Computed values

[r2SCAN] D019 Ni3Sn: electrical resistivity at 300 K = 12 μΩ·cm; vs experiment: resistivity 6.5 μΩ cm (single crystal, 300 K, resistivity with current along c)
[PBEsol] tetragonal Ca8Cu3Ag in P422, tetragonal: cell volume per atom = 28 Å³ per atom
[PBEsol] Sr2PtZn3 in R-3m: lowest zone-centre optic mode frequency (negative when imaginary) = 68.87 cm-1
[r2SCAN] hexagonal W2N in P63/mmc, hexagonal, -0.8% isotropic strain within the (0001) plane: cell volume per atom = 12 Å³ per atom
[N12] BeHg3Te4 in P-4m2: K0 = 41 GPa
[r2SCAN] orthorhombic TaW5 in Cmmm, orthorhombic, -1.2% uniaxial deformation along [001]: density of states within about 0.2 eV of the Fermi energy = 0.338 states/eV per atom, elastic strain energy = 2.564 meV/atom, longitudinal stress in uniaxial tension (+) or compression (−) = -4.286 GPa
[r2SCAN] half-Heusler TaIrGe: second-order elastic constant C44 = 107.4 GPa, Voigt-Reuss-Hill Poisson ratio ν_VRH = 0.325, vL (polycrystal) = 4.910 km s⁻¹, polycrystalline shear wave velocity = 2.503 km s⁻¹, Debye temperature ΘD from the average sound velocity = 319.3 K
[r2SCAN] antifluorite Mg2C, +1.5% isotropic strain within the (001) plane: elastic strain energy = 5.370 meV/atom, average in-plane stress (tensile positive) = 4.178 GPa